[PBEsol] Mn2SSe (P-6m2), +2% uniaxial strain along [1-100], other dimensions held: total magnetic moment per atom = 0.0 μB per atom
[PBE] yttrium tantalate (YTaO4) (P-4m2, tetragonal), at a pressure of 3 GPa: ΔV/V_0 = -1.752 %
[PBE] alpha-PbO2-type germanium oxide: E_form = -1.6 eV atom⁻¹ [measured: GeO2 (hexagonal, P3121): formation enthalpy = -557.82 kJ/mol, or -1.9271 eV/atom (298 K)]
[PBEsol] Ba2TiNbO6 (P4/mmm): bulk modulus K = 180 GPa
[r²SCAN] SrW6O18 (strontium tungsten oxide) (P6/mmm, hexagonal) (remark: doubtful: it includes the strain energy of another functional's geometry): E_form = -2.4 eV atom⁻¹
[PBEsol] In5GaP6 (indium gallium phosphide) (P3m1, trigonal): directionally averaged hole effective mass (harmonic mean) = 0.131 mₑ
[PBE] inverse perovskite InTi3C: E_form = -0.6 eV atom⁻¹
[r²SCAN] Ta4AlC3 (tantalum aluminum carbide) (P63/mmc, hexagonal), under biaxial strain of +1.2% in the (0001) plane: strain along the (0001) plane normal = -0.832 %
[PW91] delafossite copper indium oxide (R-3m, rhombohedral), under biaxial strain of +2.25% in the (0001) plane: ΔE vs. the undeformed cell = 7.269 meV per atom, avg. in-plane stress (+ = tension) = 3.482 GPa
[PET-OMat-S (machine-learned potential)] GaInNAs (R3m, rhombohedral) (remark: without LO-TO splitting): highest-frequency Γ mode without LO–TO splitting = 259 cm^-1
[r2SCAN+D4] Ga2BP3 (Imm2): lowest zone-centre optic mode frequency (negative when imaginary) = 112.2 cm^-1, one-third of the trace of the high-frequency dielectric tensor = 9.666, isotropically averaged refractive index n(λ → ∞) = 3.109
[rev-vdW-DF2] molybdenum sulfide selenide (MoSeS) (P-3m1, trigonal), under biaxial strain of +0.8% in the (0001) plane: directionally averaged hole effective mass (harmonic mean) = 0.814 mₑ, ΔE vs. the undeformed cell = 1.657 meV per atom, avg. in-plane stress (+ = tension) = 1.886 GPa
[PBEsol] NbTi2SnO8 (niobium titanium tin oxide) (Imm2, orthorhombic): largest local magnetic moment (spin contribution) = 0.000 Bohr magnetons
[PBE] rammelsbergite (nickel diarsenide) (remark: doubtful: it includes the strain energy of another functional's geometry): total energy with respect to the C2/c structure = -101.7 meV per atom
[PBE] nickel germanide (NiGe) (Pm-3m, cubic): cell volume per atom = 13 Å³/atom [measured: NiGe (Pnma): volume = 13.40 Å³/atom (diffraction)]
[PET-OMAD-S (machine-learned potential)] Ba2PbSnO6 (barium lead tin oxide) (P4/mmm, tetragonal), -0.5% axial strain in the [110] direction: cell volume per atom = 15 Å³/atom